First-principles data

Calculations on Bi2Te3 (C2/m) with r2SCAN+D3(BJ) yield an a of 7.579 Å, a unit-cell parameter b of 4.374 Å, a c lattice constant of 10.75 Å, a crystallographic density D_x of 7.463 g/cm3, an avg. NN distance r_NN of 3.094 Å and an average distance d_avg from Bi to the 6 nearest atoms of 3.153 Å. When Bi2Te3 (R-3m) is measured, the density is 7.73 g/cm³ (298 K). Calculations on HfZrSe3Te (P3m1, trigonal) with r2SCAN+D3(BJ) yield an a of 3.811 Å, a c lattice constant of 12.73 Å, a crystallographic density D_x of 6.573 g/cm3, an avg. NN distance r_NN of 2.712 Å, a minimum distance from Se to its nearest neighbors of 2.666 Å and a longest Se bond length in the first coordination shell of 2.682 Å. With DFT-r2SCAN, we obtain for wurtzite-derived Mg2PN3 an a of 9.723 Å, a unit-cell parameter b of 5.653 Å, a c lattice constant of 4.707 Å, a crystallographic density D_x of 3.122 g/cm3, an avg. NN distance r_NN of 1.780 Å and a minimum distance from Mg to its nearest neighbors of 2.072 Å. In the lab, Mg2PN3 (Cmc21) shows a = 9.705 Å (powder X-ray diffraction, on the paper's own axes). Calculations on SiH3I (Pmn2_1, orthorhombic) (under an applied pressure of 3 GPa) with HSE06+D3 yield an a of 6.564 Å, a unit-cell parameter b of 5.770 Å, a c lattice constant of 4.149 Å, a crystallographic density D_x of 3.340 g/cm3, an avg. NN distance r_NN of 1.664 Å and a minimum distance from H to its nearest neighbors of 1.472 Å.